First-principles data

compound  space group  functional  cell volume per atom [A^3/atom]  experimental value
tetragonal InGa6  P4/nbm, no. 125  r2SCAN  19.6  -
hexagonal lead sulfide (PbS)  P6_3/mmc, no. 194  r2SCAN+rVV10  31.9  PbS (Fm-3m): volume = 26.06 Å³/atom (250 K, diffraction)
Zr2TiZn2  Cmmm  r2SCAN  18.8  -
monoclinic SrCa8Mg2  C2/m, no. 12  r2SCAN  41.4  -
Cu2ZrSe3  P21/m  r2SCAN+rVV10  21.7  -
monoclinic Hf2CuSi  P2_1/m, no. 11  r2SCAN  17.2  -
Ca2MnH6  Fm-3m  r2SCAN  9.8  -
trigonal FeZrI6  P-31m, no. 162  r2SCAN+U+rVV10  37.4  -
CdAl2I8  C2/m  r2SCAN+rVV10  40.0  -
orthorhombic Th2Fe2In  Cmmm, no. 65  r2SCAN  23.2  -
tetragonal ordered Cu3Ge0.25Si0.75  P4/mmm, no. 123  r2SCAN  11.8  -
triclinic ordered Mg2In2.5Ga0.5  P-1, no. 2  r2SCAN  22.6  -